Computed values

Q: What does HSE give for fresnoite-type K₂V₃O₈?
A: The calculated least direct gap is 2.88 eV.
Experimentally, it has an optical gap of 0.5 eV (in the basal plane, ab-plane reflectance with Kramers-Kronig analysis).

Q: What does HSE give for AgZn₂InTe₄ (space group No. 82)?
A: The calculated least direct gap is 1.29 eV, the calculated band gap with spin-orbit coupling is 1.01 eV, the density is 5.71 g/cm³ and the energy above competing phases is 9 meV/atom.

Task: estimate the HSE result for rubidium trifluoromethoxide (space group No. 14).
Answer: calculated least direct gap 8.53 eV

Q: What does HSE give for half-Heusler LiMgBi?
A: The calculated least direct gap is 1.07 eV and the calculated band gap with spin-orbit coupling is 0.43 eV.
When it is measured, the band gap is 0.4 eV (antifluorite type).